## RhLaTeO6 (space group P-31c)
r²SCAN results
volume: 13.7 A^3/atom

## MnCs2S2 (space group Ibam)
r2SCAN+rVV10 results
volume: 31.9 A^3/atom
observed: volume 33.54 Å³/atom (diffraction)